Relaxed structures from a DFT study of W on Hf's site in HfO2 (Pca21)

They can include metastable forms and reference structures, such as a clean host or a free molecule. Learned potentials proposed many of the starting structures, and made any amorphous part.

A periodic cell (Hf31O64W, charge -4), relaxed in r2SCAN with forces of up to 0.36 eV/Å left:
96
Lattice="10.4923 0 0 5.2462 -10.0601 0 5.2462 0 -10.1175" pbc="T T T"
Hf 15.891 -3.884 -10.113
Hf 10.628 -3.797 -10.116
Hf 13.117 -6.458 -9.913
W 11.262 -8.64 -9.796
O 14.576 -9.919 -8.898
O 19.782 -9.868 -8.89
O 17.162 -5.225 -8.853
O 9.28 -4.827 -8.874
O 11.915 -0.181 -8.89
O 11.893 -5.175 -8.796
O 14.531 -4.843 -8.823
O 6.615 -0.336 -8.765
O 16.432 -7.897 -8.303
O 8.556 -7.159 -8.271
O 5.935 -2.898 -8.271
O 11.225 -2.849 -8.306
O 8.585 -2.185 -8.317
O 13.831 -2.18 -8.286
O 13.818 -7.115 -8.057
Hf 18.249 -8.906 -7.656
O 11.008 -8.1 -7.716
Hf 12.9 -8.87 -7.6
Hf 10.343 -6.225 -7.582
Hf 15.604 -6.18 -7.572
Hf 12.981 -3.878 -7.58
Hf 7.708 -3.844 -7.604
Hf 5.067 -1.151 -7.609
Hf 10.323 -1.188 -7.618
O 9.104 -9.878 -6.352
O 14.376 -9.906 -6.379
O 11.759 -0.228 -6.394
O 11.747 -5.252 -6.293
O 6.484 -5.231 -6.301
O 9.107 -4.842 -6.344
O 14.369 -4.815 -6.286
O 6.497 -0.248 -6.278
O 7.219 -7.917 -5.829
O 15.092 -7.183 -5.755
O 7.197 -2.884 -5.768
O 12.428 -2.881 -5.773
O 4.562 -2.188 -5.759
O 9.814 -2.196 -5.794
O 9.815 -7.139 -5.678
O 12.507 -7.937 -5.58
Hf 15.925 -8.918 -5.16
Hf 10.709 -8.856 -5.099
Hf 8.059 -6.216 -5.06
Hf 8.063 -1.178 -5.069
Hf 13.317 -1.192 -5.096
Hf 13.357 -6.204 -4.999
Hf 5.448 -3.871 -5.011
Hf 10.688 -3.878 -5.039
O 9.301 -9.893 -3.864
O 14.552 -9.878 -3.866
O 11.896 -0.231 -3.878
O 6.741 -5.2 -3.764
O 11.952 -5.206 -3.77
O 9.324 -4.871 -3.805
O 14.61 -4.889 -3.755
O 6.674 -0.197 -3.787
O 5.942 -7.901 -3.446
O 8.593 -7.229 -3.3
O 3.321 -2.181 -3.274
O 8.579 -2.214 -3.292
O 11.159 -7.898 -3.2
O 13.841 -7.199 -3.184
O 11.186 -2.86 -3.246
O 5.952 -2.835 -3.248
Hf 7.653 -8.913 -2.641
Hf 12.931 -8.886 -2.54
Hf 10.268 -6.21 -2.479
Hf 7.718 -3.861 -2.466
Hf 12.941 -3.838 -2.482
Hf 5.069 -1.156 -2.546
Hf 10.3 -1.143 -2.506
Hf 5.165 -6.333 -2.408
O 14.151 -10.046 -1.429
O 9.064 -9.8 -1.348
O 11.695 -5.236 -1.254
O 3.804 -4.831 -1.254
O 9.102 -4.812 -1.28
O 1.192 -0.151 -1.343
O 6.374 -0.164 -1.274
O 7.017 -7.627 -1.208
O 6.385 -5.095 -1.239
O 4.502 -2.138 -0.756
O 12.394 -7.895 -0.709
O 4.534 -7.207 -0.695
O 9.718 -7.209 -0.654
O 1.886 -2.824 -0.728
O 7.15 -2.797 -0.716
O 9.792 -2.19 -0.706
Hf 10.642 -8.884 -0.02
Hf 13.341 -6.231 -0.005
Hf 8.071 -1.133 -0.005
Hf 2.72 -1.001 -0.029

A periodic cell (Hf31O64W, charge -3, atomic moments summing to 1 μB), relaxed in r2SCAN with forces of up to 0.29 eV/Å left:
96
Lattice="10.4923 0 0 5.2462 -10.0601 0 5.2462 0 -10.1175" pbc="T T T"
Hf 15.882 -3.895 -10.111
Hf 10.648 -3.817 -10.107
Hf 13.108 -6.412 -9.931
W 11.126 -8.57 -9.792
O 14.538 -9.891 -8.899
O 19.802 -9.834 -8.904
O 17.163 -5.222 -8.854
O 9.285 -4.827 -8.873
O 11.915 -0.174 -8.885
O 11.905 -5.144 -8.787
O 14.534 -4.834 -8.82
O 6.644 -0.263 -8.817
O 16.431 -7.894 -8.302
O 8.565 -7.16 -8.281
O 5.953 -2.873 -8.29
O 11.228 -2.829 -8.306
O 8.584 -2.18 -8.331
O 13.84 -2.152 -8.284
O 13.8 -7.114 -8.084
O 11.023 -8.115 -7.737
Hf 12.93 -8.882 -7.581
Hf 18.244 -8.897 -7.644
Hf 10.354 -6.218 -7.587
Hf 15.596 -6.183 -7.57
Hf 7.709 -3.852 -7.599
Hf 12.987 -3.85 -7.568
Hf 10.326 -1.171 -7.615
Hf 5.089 -1.132 -7.627
O 9.11 -9.876 -6.356
O 14.377 -9.899 -6.369
O 11.755 -0.221 -6.382
O 6.482 -5.226 -6.308
O 11.745 -5.245 -6.296
O 9.108 -4.847 -6.344
O 14.367 -4.816 -6.289
O 6.51 -0.254 -6.294
O 7.216 -7.913 -5.821
O 15.085 -7.186 -5.76
O 7.2 -2.886 -5.769
O 12.428 -2.877 -5.761
O 4.566 -2.182 -5.772
O 9.814 -2.194 -5.807
O 9.815 -7.149 -5.687
O 12.503 -7.943 -5.608
Hf 10.707 -8.864 -5.099
Hf 15.928 -8.912 -5.139
Hf 8.06 -6.217 -5.056
Hf 8.071 -1.184 -5.06
Hf 13.322 -1.188 -5.093
Hf 13.342 -6.205 -5.018
Hf 5.446 -3.861 -5.024
Hf 10.682 -3.873 -5.035
O 9.304 -9.891 -3.852
O 14.556 -9.88 -3.856
O 11.9 -0.231 -3.858
O 6.721 -5.207 -3.765
O 11.942 -5.214 -3.779
O 9.316 -4.87 -3.797
O 14.591 -4.877 -3.765
O 6.676 -0.2 -3.79
O 5.943 -7.897 -3.415
O 8.581 -7.227 -3.283
O 3.328 -2.185 -3.267
O 8.594 -2.217 -3.287
O 11.158 -7.903 -3.209
O 13.829 -7.195 -3.204
O 11.191 -2.862 -3.235
O 5.956 -2.841 -3.246
Hf 7.66 -8.922 -2.63
Hf 12.933 -8.886 -2.539
Hf 5.136 -6.299 -2.454
Hf 10.266 -6.221 -2.479
Hf 7.72 -3.866 -2.475
Hf 12.944 -3.858 -2.51
Hf 5.077 -1.161 -2.548
Hf 10.312 -1.14 -2.488
O 14.155 -10.046 -1.421
O 9.036 -9.844 -1.315
O 11.688 -5.237 -1.257
O 3.806 -4.839 -1.26
O 9.079 -4.837 -1.265
O 6.371 -0.164 -1.272
O 1.222 -0.146 -1.293
O 6.395 -5.137 -1.229
O 7.038 -7.697 -1.131
O 12.39 -7.889 -0.713
O 4.526 -7.223 -0.732
O 9.706 -7.221 -0.653
O 1.905 -2.85 -0.725
O 7.155 -2.807 -0.721
O 4.513 -2.157 -0.745
O 9.8 -2.195 -0.703
Hf 10.645 -8.882 -0.013
Hf 13.331 -6.225 -0.007
Hf 2.754 -1.122 -0.04
Hf 8.067 -1.139 -0.005
